According to DFT-PBEsol, monoclinic Cd₂SSe [Cm] has an atomic volume of 26 Å3/atom.

At the HSE06@PBE level, A-type lutetium(III) oxide shows a calculated band gap of 5.5 eV. In experiments on Lu2O3 (cubic, Ia-3), the band gap is 5.8 eV.

According to DFT-r2SCAN, tetragonal Sr₂ZrRuO₆ [I4/m] (-4.5% biaxial strain in (001), no Poisson relaxation) has an average nearest-neighbor distance of 2.061 angstrom, a smallest first-neighbour distance of zirconium of 2.007 angstrom and a longest Zr–neighbour distance in the first coordination sphere of 2.072 angstrom.

At the MACE-MPA-0 (machine-learned potential) level, orthorhombic SnSi₃C₂Ge₂ [Pmm2] (+3% biaxial strain in (001), no Poisson relaxation) (remark: doubtful: it relaxed to a cell whose proportions differ from the given one's by over 8%) shows a strain-induced change in total energy of 14.79 meV atom⁻¹ and a mean in-plane stress (negative in compression) of 4.394 GPa.

At the HSE06@PBE level, monoclinic La₂TaNbO₈ [C2] (-2.25% biaxial strain in (100), no Poisson relaxation) shows a calculated band gap of 5.8 eV.

According to GW (G₀W₀@PBE), orthorhombic HfSnO₄ [Cmmm] (+2.4% uniaxial deformation along [001]) has a calculated band gap of 3.8 eV.

At the DFT-PBEsol level, Mg2Pb [Fm-3m] (-1.5% uniaxial strain along [001]) shows a lowest ω_opt(Γ) (< 0 if imaginary) of 173.9 cm^-1.

According to PBE+U, monoclinic Ag₃Fe₂VO₆ [C2/m] has an atomic volume of 13 Å3/atom.

According to DFT-PBEsol, tetragonal Ca₄NSbBr₂ [I-4m2] (external pressure of 1 GPa) has a change in cell volume of -2.388 %.

At the DFT-PBEsol level, monoclinic HfZr₂TiN₄ [P2/m] (+3.6% biaxial strain in (001), no Poisson relaxation) shows an electronic DOS in a window of about ±0.2 eV centered on the Fermi energy of 0.403 states/eV per atom, a strain-induced change in total energy of 51.17 meV atom⁻¹ and a mean in-plane stress (negative in compression) of 19.27 GPa.

According to optB88-vdW, 24R-carborundum (+3% biaxial strain in (0001), no Poisson relaxation) has an average electron effective mass of 0.43 mₑ. In the lab, unstrained SiC (alpha, wurtzite, P63mc) shows an electron mass of 0.6 m_e (300 K).

At the DFT-PBEsol level, cubic lead titanium oxide (remark: doubtful) shows an average electron effective mass of 0.65 mₑ.

At the DFT-HSE06 level, monoclinic NaLiAs₂Se₄ [Cm] (+1% uniaxial deformation along [010]) shows a calculated direct gap Eg,dir of 0.926 eV.

According to WC, orthorhombic PbSi₃C₂Ge₂ [Cmm2] (-3% uniaxial deformation along [001]) has an electronic DOS in a window of about ±0.2 eV centered on the Fermi energy of 0.273 states/eV per atom.

At the DFT (LDA) level, monoclinic Ag₂Cu₃AuSn₂ [Pm] shows an electronic DOS in a window of about ±0.2 eV centered on the Fermi energy of 0.268 states/eV per atom.

At the DFT-PBEsol level, L10 iron platinum shows a formation energy per atom of -0.2 eV atom⁻¹. When FePt (P4/mmm) is measured, the formation enthalpy is -45.9 kJ/mol (give or take 0.02).

According to DFT-PBE, Fe3Ni3P4Cl4 [Imm2] (remark: not the ground state) has a net magnetic moment μ of 0.2 μB/atom.

According to DFT-PBE, a free-standing 2D crystal of niobium disulphide (with the lattice vectors of NbSe₂) has a WF of 5.4 eV.

According to PET-MAD-S 1.6+D3(BJ) (machine-learned potential), hexagonal Ta₃SeI₇ [P6₃mc] (remark: without LO-TO splitting) has a highest Γ-point phonon frequency of 279 cm^-1.

According to PBE+U, trigonal copper(I) gallium oxide [P3m1] has an electronic DOS in a window of about ±0.2 eV centered on the Fermi energy of 0.245 states/eV per atom, an average vF of 1.761 10⁵ m/s, a spin polarization ratio near the Fermi energy of -47.00 % and a highest spin moment of any atom of 0.087 μ_B.

At the DFT-PBEsol level, Ag2NiSn [Pmm2] (+4.5% biaxial strain in the (001) plane) shows an electronic DOS in a window of about ±0.2 eV centered on the Fermi energy of 0.486 states/eV per atom, a strain-induced change in total energy of 21.89 meV atom⁻¹ and a mean in-plane stress (negative in compression) of 4.777 GPa.

At the DFT-PBEsol level, cubic ThSn [Pm-3m] shows an electronic DOS in a window of about ±0.2 eV centered on the Fermi energy of 1.647 states/eV per atom and an average vF of 3.636 10⁵ m/s.

According to rSCAN, monoclinic TaW₂Mo [P2/m] has an electronic DOS in a window of about ±0.2 eV centered on the Fermi energy of 0.353 states/eV per atom and an average vF of 7.848 10⁵ m/s.

According to DFT-PBE, orthorhombic HfTiSi₄ [Amm2] (-0.5% uniaxial deformation along [001]) (remark: doubtful: the average over energy may be far from the value at the Fermi level itself, and can even change the other way) has an electronic DOS in a window of about ±0.2 eV centered on the Fermi energy of 0.241 states/eV per atom.